[optB88-vdW] hexagonal CdTe, under uniaxial strain of -1% in the [0001] direction: total energy per atom referenced to zero strain = 0.631 meV/atom, axial stress under uniaxial loading (tensile positive) = -0.473 GPa
[MS1] Ge, 3 GPa: computed direct band gap = 0.673 eV
[PET-MAD-S 1.6 (machine-learned potential)] CdGaSbS [R3m], -1.6% biaxial strain in the (11-20) plane: V/N = 27 Å³/atom
[HSE06 hybrid DFT] Sn5Si2C [Cmm2]: lowest zone-center optical phonon frequency (negative if imaginary) = -73.50 cm^-1
[HSE06 hybrid DFT] K2TeBr4I2 [I4/m], under biaxial strain of -1.5% in the (001) plane: computed direct band gap = 2.725 eV
[r²SCAN+D3(BJ)] CdGaSn2 [P4/mmm], lattice fixed to that of InGaSn2 (remark: doubtful: it relaxed to a cell whose proportions differ from the given one's by over 8%): electronic density of states near the Fermi level (within about 0.2 eV) = 0.448 states/eV per atom, Fermi velocity averaged over the Fermi surface = 10.72 10⁵ m/s
[HSE12s] In4AlN2Sb3 [R3m]: V/N = 25 Å³/atom
[DFT (PBEsol)] WTiSiGe3 [Amm2]: electronic density of states near the Fermi level (within about 0.2 eV) = 0.375 states/eV per atom, Hill shear modulus = 129.8 GPa, Hill-averaged Young's modulus = 308.6 GPa, intraband plasma frequency ω_p (isotropic average) = 4.914 eV, direction-averaged ρλ = 13.37 10⁻¹⁶ Ω m², Poisson's ratio ν_H in the Hill approximation = 0.188
[MS2] BaZn [Cmcm]: computed energy band gap = 0.0 eV
[DFT (PBEsol)] Fr3At2IBr3Cl3 [Cm]: one-third of the trace of the high-frequency dielectric tensor = 3.850, orientationally averaged refractive index in the long-wavelength limit = 1.962
[MS-B86bl] BaSn2Te3 [P-3m1]: V/N = 36 Å³/atom
[G0W0+BSE] monoclinic HfO2 [P21/c]: n_BSE(589 nm) = 2.204 [expt.: HfO2 (monoclinic, P21/c): refractive index 1.88 (film, at 630 nm, sputtered 120 min, 410 nm thick, spectrophotometry)]
[r²SCAN+rVV10] ordered Sn0.625Si0.375 [Cm]: heat of formation = 0.1 eV atom⁻¹
[HSE12s] MoN [P63/mmc], +1% [0001] uniaxial strain, lateral dimensions fixed: lowest zone-center optical phonon frequency (negative if imaginary) = 123.6 cm^-1
[AM05] AuSn2 [Pnnm]: V/N = 25 Å³/atom [expt.: AuSn2 (Pbca): volume 23.88 Å³/atom (diffraction)]
[HSEsol] VMoPtNi [Pmmm]: electronic density of states near the Fermi level (within about 0.2 eV) = 0.641 states/eV per atom, Fermi velocity averaged over the Fermi surface = 3.797 10⁵ m/s
[DFT (PBEsol)] Li3TlI4 [Cmmm]: reciprocal of the direction-averaged inverse hole effective mass = 0.684 m0, max. Γ phonon freq. (computed cell) = 255.6 cm^-1
[MS1] FrTl2TaO4 [I-42m]: heat of formation = -1.8 eV atom⁻¹
[HSE12] PdS2Cl6 [P-1], 1 GPa: computed direct band gap = 3.467 eV
[PET-OMat-S (machine-learned potential)] HfRuIrAl [F-43m], lattice fixed to that of TiRuIrAl: lowest zone-center optical phonon frequency (negative if imaginary) = 196.8 cm^-1
[SevenNet-l3i5 (machine-learned potential)] MgScAg2 [Fm-3m]: V/N = 19 Å³/atom
[DD-r²SCANH] YCd2PO6 [R-3]: computed energy band gap = 4.6 eV
[r2SCAN meta-GGA] Ta2Nb3TiC6 [P3m1]: basal-plane resistivity due to electron-phonon scattering at 300 K = 25.48 μΩ cm, e-ph resistivity at 300 K (I ∥ c) = 26.27 μΩ cm, e-ph coupling constant = 0.858, electronic mean free path ℓ at 300 K = 3.515 nm
[DFT (PBEsol)] NbRuSb half-Heusler: V/N = 19 Å³/atom